Calculated properties

r²SCAN+rVV10 predicts that MgZn₂Cl₆ (C2/m, No. 12) (under biaxial strain of -0.75% in the (001) plane) has an electron effective mass of 0.45 electron masses.
PBEsol+D3(BJ) gives C₁₀H₆Cl₂N₂S₂ (P1̄, No. 2) (at 1 GPa) (remark: doubtful) a hole mass (harmonic mean over directions) of 6.609 m_e.
Measurements on C10H8Br2Fe (P21) at ambient pressure find a highest zone-centre phonon of 3110 cm⁻¹ (powder, 295 K, FTIR in KBr pellet). r²SCAN+D3(BJ) predicts that C₁₀H₈Br₂Fe (P2₁, No. 4) (at 4 GPa) (remark: without LO-TO splitting) has a highest zone-center phonon of 3290 cm⁻¹.
HSE12s predicts that LuGaB2O6 (R-3) has a calculated band gap of 7.3 eV.
LDA gives Co₄AgFe (Pmm2, No. 25) a density of states within about 0.2 eV of the Fermi level of 1.011 states/eV per atom, a spin polarisation near the Fermi level of -66.13 %, a shear modulus (Hill average) of 86.12 GPa, a Young's modulus (Hill average) of 227.9 GPa, a largest spin moment on one atom of 2.549 μB and a magnetocrystalline anisotropy (positive for an easy axis) of 0.033 meV/atom.
PBEsol+DMFT predicts that Co₄Ni₂Pd₃ (Immm, No. 71) (fixed Ir₄Ni₂Pd₃ cell) has a largest lasting moment of a d shell in the paramagnet of 1.836 μB and a largest instantaneous moment of a d shell of 1.961 μB.
r2SCAN gives TaS (P63/mmc) a density of states within about 0.2 eV of the Fermi level of 0.582 states/eV per atom, a mean Fermi velocity of 6.475 10⁵ m/s, a shear modulus (Hill average) of 103.7 GPa, a Young's modulus (Hill average) of 266.9 GPa, an elastic constant C11 of 291.8 GPa and an elastic constant C12 of 161.3 GPa.
r2SCAN gives Pt6Cu2Zn (Fmmm) (on the lattice of Au6Cu2Zn) a bulk modulus of 122 GPa.
LDA predicts that Ti₄CrN₄ (I4/m, No. 87) has a density of states within about 0.2 eV of the Fermi level of 0.414 states/eV per atom, a spin polarisation near the Fermi level of -25.50 % and a largest spin moment on one atom of 0.597 μB.
PET-OMat-S (machine-learned potential) predicts that Sr2Ca3Ir2 (C2/m) has a shear modulus (Hill average) of 17.79 GPa, a Young's modulus (Hill average) of 45.17 GPa, a Poisson's ratio (Hill average) of 0.269, a longitudinal speed of sound in a polycrystal of 3.222 km/s, a transverse speed of sound in a polycrystal of 1.810 km/s and an elastic Debye temperature of 193.6 K.
TASK gives CaCdPH (P63mc) (-2% biaxial strain in the (0001) plane) a hole mass (harmonic mean over directions) of 0.557 m_e.
mBEEF predicts that Hg₃ZnS₂Se₂ (Cmm2, No. 35) (-1% [100] uniaxial strain) has an energy relative to the unstrained cell of 1.982 meV/atom and a uniaxial stress, positive in tension of -0.753 GPa.
rigid-ion Morse (force field) gives Ca₂TiO₄ (P4₁22, No. 91) (remark: without LO-TO splitting) a highest zone-center phonon of 772 cm⁻¹.
PBEsol predicts that ScTiCoIn (P4mm, No. 99) has a volume of 17 Å³ per atom.
MACE-MPA-0 (machine-learned potential) gives Zr₂CrAg (P4/mmm, No. 123) (remark: doubtful: it relaxed to a cell whose proportions differ from the given one's by over 8%) a bulk modulus of 91 GPa.
PBEsol gives Ag₉InSn₂ (P6̄m2, No. 187) (under biaxial strain of -1.5% in the (0001) plane) (remark: doubtful) an energy relative to the unstrained cell of 4.657 meV/atom.